Si8CGe7 (Pmm2), gallium-on-silicon substitution (site 4 of 6), substituted fraction x = 1/16; PBEsol; substitutional energy: 0.54 eV
RuW5Ta6 (001) surface (Immm), 6.8 Å thick; r2SCAN; work function Φ: 4.85 eV
NbTaTi2C2 (P3m1), hafnium-on-tantalum substitution (site 1 of 2), 25% Hf doping; HSEsol; density of states N(E) averaged over approximately EF ± 0.4 eV: 0.554 states/eV per atom
Nb5Cu (P4/mmm), (101) surface, 12.4 Å film; r2SCAN; density of states N(E) averaged over approximately EF ± 0.2 eV: 0.953 states/eV per atom
CoPd (P-6m2), (11-20) surface, 4.0 Å film; r2SCAN; work function Φ: 4.59 eV
PdSc3O, (100) slab, about 9 Å thick, orientation given in the ordered crystal's axes, with bismuth in place of the outermost scandium; PBEsol; density of states N(E) averaged over approximately EF ± 0.2 eV: 0.665 states/eV per atom
monoclinic WP2 (100) surface, 11.1 Å thick; r2SCAN; work function Φ: 4.77 eV
MgZn7O8 (C2), neutral Zn vacancy (site 1 of 4), 32-atom cell; DD-PBE0; net spin magnetization integrated over the cell: 2 μ_B; largest atomic spin magnetic moment: 0.556 μ_B
TiCu3Al2 (P63/mmc), (10-10) surface, 7.1 Å film; r2SCAN; average nearest-neighbour interatomic distance: 2.465 Å; height difference between the highest and lowest nuclei in the film: 5.887 Å; separation of the closest pair of atoms: 2.400 Å
beta-ZrSi, bismuth-on-silicon substitution, substituted fraction x = 1/12; LDA; density of states N(E) averaged over approximately EF ± 0.4 eV: 0.417 states/eV per atom
Zn2SbNi3O8 (R-3m), Ga substituting for Zn, 1 in 4; PBEsol+DMFT (remark: not the ground state); largest local d moment surviving at long times in the paramagnet: 1.843 μ_B; largest equal-time local magnetic moment of any d shell: 1.887 μ_B
PdNa2Cl6 (R-3), 2D sheet, 4-layer-thick film; HSE06+D3 (remark: doubtful: the cell may not be fully relaxed); computed band gap: 2.87 eV
Mo3MgS4 (P-1), scandium-on-magnesium substitution, substituted fraction x = 1/4; r²SCAN+D3(BJ); substitutional energy: -0.53 eV
ZrNbTe4 (P-3m1), Ta substituting for Nb, 1 in 4; r²SCAN+rVV10; substitutional energy: 0.35 eV
Nb2Co2In (P4/mbm), (100) surface, 10.5 Å film; vdW-DF; work function Φ: 3.75 eV
VTiS3 (P2_1/m), antimony-on-sulfur substitution (4-fold site), substituted fraction x = 1/18; LDA (remark: doubtful: it includes the strain energy of another functional's geometry); substitutional energy: 2.76 eV
Cu2PdY3 (110) surface (P4/mmm), 7.3 Å thick; rVV10; work function Φ: 3.50 eV
Al2GaIn2As5 (I-4m2); HISS; computed maximum gap around the Fermi energy: 1.653 eV; computed energy of the lowest unoccupied state relative to the highest occupied state: 1.653 eV
alpha-PbO2-type SnO2 (Pbcn); HISS; computed maximum gap around the Fermi energy: 4.371 eV; computed energy of the lowest unoccupied state relative to the highest occupied state: 4.371 eV [lab value: SnO2 (Pbcn): band gap = 3.74 eV (film, optical transmission)]
BiSn4Te5 (I4/m), selenium-on-tellurium substitution (next to 1 Bi and 5 Sn), substituted fraction x = 1/15; r2SCAN; unit cell dimension a: 10.06 Å; cell length c: 6.382 Å; mean dopant-site bond length (CN = 6): 3.091 Å; relative change in mean atomic volume: -0.808 %
Cu2CaSr2 (P4/mbm), neutral strontium on the calcium site, calculated in a cell of 30 atoms; r2SCAN; avg. 1NN radial relaxation around the defect (+ outward, − inward): 0.046 Å; maximum host-atom displacement Δr_max: 0.049 Å
Pb2HfTiO6 (Cm), neutral O vacancy (site 1 of 4), 30-atom cell; HSE06; computed maximum gap around the Fermi energy: 1.917 eV; computed energy of the lowest unoccupied state relative to the highest occupied state: 1.435 eV
Sn12LaCa3 (P4/mmm), neutral nitrogen at an interstitial site, calculated in a cell of 32 atoms; SOGGA; density of states N(E) averaged over approximately EF ± 0.4 eV: 0.454 states/eV per atom
Fe3Pt4Ni2 (C2/m), (100) surface, 11.8 Å film; PBEsol; work function Φ: 4.71 eV
Ca2Au3InGa4 (P-4m2); TM; density of states N(E) averaged over approximately EF ± 0.4 eV: 0.403 states/eV per atom
UScS3 (Cmcm), Sb substituting for S (site 1 of 2), 8.33% Sb; PBEsol; unit cell dimension a: 3.676 Å; lattice constant b: 12.09 Å; cell length c: 9.133 Å; mean dopant-site bond length (CN = 4): 2.891 Å; relative change in mean atomic volume: 3.280 %
GaZn2AgBa (C2); r2SCAN (remark: doubtful: the k-mesh, or the interpolation on it, may be too coarse); unit cell dimension a: 6.631 Å
Pd2CuSn4 (R-3m), (10-11) surface, 3.7 Å film; PBEsol (remark: doubtful); density of states N(E) averaged over approximately EF ± 0.2 eV: 0.695 states/eV per atom
L12 Al3Ti (Pm-3m); PBEsol; atomic volume: 15.4 Å³ per atom
Zr2AuZn (I4/mmm), Mg substituting for Zn, 1 in 8; HSE06; substitutional energy: 0.57 eV
CrMo2WN4 (P-6m2), neutral tungsten vacancy defect, calculated in a cell of 32 atoms; HSE06; density of states N(E) averaged over approximately EF ± 0.4 eV: 0.367 states/eV per atom
Y6BSe3S2 (C2/m); HISS; computed band gap: 0.00 eV